rVV10 predicts that Sn<sub>2</sub>HfSSe<sub>5</sub> (P3m1) has a mean atomic volume of 26.3 Å³ per atom.

rVV10 gives SnZr<sub>2</sub>S<sub>2</sub>Se<sub>4</sub> (P3m1) (under uniaxial strain of -2.4% in the [11-20] direction) a mean atomic volume of 25.0 Å³ per atom.

vdW-DF3-opt2 predicts that AlMgBa (I4/mmm) has a mean atomic volume of 31.2 Å³ per atom.

r²SCAN predicts that ordered Rb0.75K0.25I (Cmmm) (-2% biaxial strain in the (001) plane) has a mean atomic volume of 48.0 Å³ per atom.

PBEsol gives Cs2PtF4Cl2 (I4/mmm) (-2% uniaxial strain along [001]) a mean atomic volume of 22.5 Å³ per atom.

PBEsol predicts that Pb<sub>2</sub>BaF<sub>6</sub> (Immm) (external pressure of 2.5 GPa) has a mean atomic volume of 17.2 Å³ per atom.

HSE06 gives AuAgTi<sub>4</sub>Zr<sub>6</sub> (I4/mmm) a mean atomic volume of 20.2 Å³ per atom.

HSE06 gives AlNbO4 (Cmmm) (+2% biaxial strain in the (100) plane) a mean atomic volume of 10.6 Å³ per atom.

PET-OMat-S (machine-learned potential) predicts that PbGe<sub>13</sub> (I-4m2) has a mean atomic volume of 25.2 Å³ per atom.

r²SCAN+SOC predicts that Ti7TaC4 (R3m) has a mean atomic volume of 13.4 Å³ per atom.

PET-OMat-S (machine-learned potential) gives Zr<sub>3</sub>TaCN<sub>3</sub> (Pmm2) a mean atomic volume of 11.9 Å³ per atom.

PBEsol predicts that Zn<sub>3</sub>Mg<sub>2</sub>O<sub>5</sub> (I-4m2) has a mean atomic volume of 11.9 Å³ per atom.

MACE-MPA-0 (machine-learned potential) predicts that GaTa<sub>2</sub>C MAX phase (under uniaxial strain of +2.4% in the [1-100] direction) has a mean atomic volume of 14.6 Å³ per atom.

r²SCAN+D3(BJ) gives InGaSb2Se2Te4 (Pm) a mean atomic volume of 29.0 Å³ per atom.

r²SCAN+D3(BJ) predicts that hcp Au (P63/mmc) (+1% uniaxial strain along [11-20]) has a mean atomic volume of 17.3 Å³ per atom. In experiments on unstrained Au (P63/mmc), the volume is 17.77 Å³/atom (diffraction).

r²SCAN gives AgHgPO4 (Pc) a mean atomic volume of 15.6 Å³ per atom.

PBEsol predicts that Pd<sub>7</sub>Y (Fm-3m) has a mean atomic volume of 15.6 Å³ per atom.

PBEsol gives MgZn2Se2Te (Imm2) a mean atomic volume of 25.5 Å³ per atom.

r²SCAN predicts that InK<sub>4</sub>I<sub>5</sub> (I4/m) has a mean atomic volume of 44.3 Å³ per atom.

r²SCAN gives Nb<sub>3</sub>WC<sub>3</sub> (R3m) a mean atomic volume of 12.1 Å³ per atom.

PET-OMat-S (machine-learned potential) gives beta-tellurium(VI) oxide a mean atomic volume of 12.2 Å³ per atom. Measurements on TeO3 (R-3c) find a volume of 11.27 Å³/atom (diffraction).

r²SCAN gives CoRh<sub>5</sub> (P4/mmm) (remark: doubtful) a mean atomic volume of 13.4 Å³ per atom.

PBEsol gives InNaCs<sub>2</sub>H<sub>6</sub> (Fm-3m) (external pressure of 3 GPa) a mean atomic volume of 15.1 Å³ per atom.

EAM (force field) gives Al<sub>3</sub>Pd<sub>2</sub>Co (P-3m1) a mean atomic volume of 15.1 Å³ per atom.